DFT results

r2SCAN+SOC gives vanadium copper oxide (VCuO₂) (P6₃/mmc) a net magnetization of 0.47 μ_B/atom. RPA@r2SCAN gives lanthanum scandium phosphide (LaScP₂) (R3̄m) a ΔH_f of -1.60 eV per atom. vdW-DF3-opt2 predicts that barium scandium lead oxide (Ba₆ScPbO₂) (P4/mmm) (P4/mmm order with 33% unlike pairs) has a D(E) averaged from about 0.4 eV below to about 0.4 eV above E_F of 1.109 states/eV per atom. r²SCAN gives CuInTe2 (I-42d) (-0.75% uniaxial strain along [001]) a volume of 30.3 A^3/atom. As measured, unstrained CuInTe2 (I-42d) has a volume of 29.33 Å³/atom (diffraction). GGA-PBEsol predicts that Cd₃Se₄Te₄Zn₅ (R3m) (-1.5% uniaxial strain along [0001]) (remark: doubtful: the gap is so narrow that the bands may be crossed or inverted) has a computed smallest valence-to-conduction band gap at the same k-point of 0.081 eV. r²SCAN predicts that SnGe3S4 (Pmmm) (at 1.5 GPa) has a computed band gap E_g of 0.00 eV. In the lab, Ge0.75Sn0.25S (Pnma) shows a band gap of 1.4 eV (nanostructure, diffuse reflectance). DFT-LDA predicts that 3R-niobium(IV) sulfide (R3m) has a volume of 18.0 A^3/atom. PET-OMat-S (machine-learned potential) gives SSeTe₂Zn₄ (Fmm2) an energy difference ΔE with respect to the I4̄ ordered configuration of 14.38 meV/atom. r2SCAN+D4 gives AlAs₂In₂Sb (P3̄m1) (-1.5% biaxial strain in the (0001) plane) a volume of 22.4 A^3/atom. HSE predicts that Ba2IrO6 (Fm-3m) has a ΔH_f of -1.40 eV per atom. GGA-PBEsol predicts that the Co-Ir-Cu-Ru compound Co₂Ir₂CuRu₂ (Pm) (on the lattice of Co2Ni2CuRu2) has a D(E) averaged from about 0.4 eV below to about 0.4 eV above E_F of 1.024 states/eV per atom, a spin polarisation of the electronic states near the Fermi level of -13.48 % and a largest single-site spin moment (m_max) of 1.615 Bohr magnetons. vdW-DF-cx gives BiScOS2 (P4/nmm) (remark: without LO-TO splitting) a top zone-centre optical mode of 480 cm-1. HSE predicts that BiOS (I4/mmm) has a computed smallest valence-to-conduction band gap at the same k-point of 1.730 eV. PET-OMAD-S (machine-learned potential) predicts that Cu2Cd3Sn (Cmmm) (remark: without LO-TO splitting) has a top zone-centre optical mode of 159 cm-1. PET-OMat-S (machine-learned potential) gives VMnFeMg (P-43m) a bulk modulus B of 65 GPa. HSE gives NaP3O8 (C2/m) (-1% uniaxial strain along [001]) a volume of 11.3 A^3/atom. GAM predicts that Ga₃In₂P₄Sb (Cm) (+1.2% uniaxial strain along [010]) has a hole effective mass (harmonic mean over directions) of 0.187 mₑ. DFT-LDA gives the Hf-Ir compound HfIr (P4/mmm) a Θ_D (elastic) of 253.8 K. r²SCAN predicts that Pt4NiGa (Cmmm) (spins alternating (010) planes) (remark: doubtful: it includes the strain energy of another functional's geometry) has a ΔE relative to the ferromagnetic (FM) start of 17.93 meV per Ni atom. HSE predicts that fluorite-type PtSn2 (Fm-3m) (-1.5% biaxial strain in the (111) plane) has a computed band gap E_g of 0.00 eV. r²SCAN predicts that NbCo3NiAg (R3m) (at 2 GPa) has a volume of 12.6 A^3/atom. GGA-PBEsol predicts that the Mg-Ta-Au compound MgTaAu₆ (P4/mmm) (+1.2% biaxial strain in the (100) plane) has a volume of 17.2 A^3/atom. r2SCAN+D3(BJ) gives ordered Hf₀.₅Ti₀.₅Te₂ (P2/c) a D(E) averaged from about 0.4 eV below to about 0.4 eV above E_F of 0.384 states/eV per atom. MS-B86bl predicts that the Co-Pd compound CoPd₂ (Immm) (+1.5% biaxial strain in the (001) plane) has a D(E) averaged from about 0.2 eV below to about 0.2 eV above E_F of 0.567 states/eV per atom, a mean Fermi velocity ⟨v_F⟩ of 5.192 10⁵ m/s, a spin polarisation of the electronic states near the Fermi level of -48.55 % and a largest single-site spin moment (m_max) of 2.188 Bohr magnetons.